| crystal | space group | system | observed | functional | average volume per atom [Å³/atom] |
|---|---|---|---|---|---|
| RbCuTaN2 | P-4m2 | - | - | SevenNet-l3i5 (machine-learned potential) | 18.3 |
| MoAg | Cmmm | - | - | PET-OMat-S (machine-learned potential) | 16.4 |
| HfZrTi2O8 | C222 | +1% uniaxial strain along [010] | - | GGA-PBEsol | 12.7 |
| LuAlO₃ | R32 | - | - | r2SCAN meta-GGA | 11.0 |
| SrAlGe | P-6m2 | - | - | GGA-PBEsol | 24.7 |
| BiSbSeTe₂ | R3m | -2.4% uniaxial strain along [0001] | - | DFT-LDA | 30.0 |
| TaNb₄CrN₆ | P3m1 | +0.8% uniaxial strain along [11-20] | - | vdW-DF-cx | 10.4 |
| In₂GeGa₂Te₅ | R3m | -0.5% biaxial strain in the (0001) plane | - | PET-OMat-S (machine-learned potential) | 28.2 |
| W₂MoCrN₄ | P3m1 | - | - | r2SCAN meta-GGA | 9.6 |
| hcp Co | P6₃/mmc | at 20 GPa | Co (P63/mmc) at ambient pressure: volume 11.08 Å³/atom (diffraction) | AM05 | 9.6 |
| PbGe | P6₃mc | - | - | GGA-PBEsol | 31.5 |
| ZrSn₃S₈ | R-3m | +3.6% uniaxial strain along [0001] | - | GGA-PBEsol | 23.7 |